Computed values

We ran optB88-vdW on LaB6 (space group Pm-3m) (-1.5% uniaxial strain along [001]) and found that its volume is 10 Å³/atom. Experimentally, unstrained LaB6 (Pm-3m) has a volume of 10.26 Å³/atom (diffraction).

We ran GGA-PBE on vacancy-ordered double perovskite Cs2TeCl6 and found that its volume is 34 Å³/atom. When Cs2TeCl6 (Fm-3m) is measured, the volume is 31.69 Å³/atom (diffraction).

We ran SevenNet-0 (machine-learned potential) on hexagonal niobium nitride (NbN) (space group P-62m, hexagonal) and found that its volume is 12 Å³/atom. In experiments on NbN (Fm-3m), the volume is 10.47 Å³/atom (diffraction).

When wurtzite GaAs (space group P6_3mc, hexagonal) is calculated with DFT-LDA, the volume is 22 Å³/atom. When GaAs (F-43m) is measured, the volume is 22.59 Å³/atom (diffraction).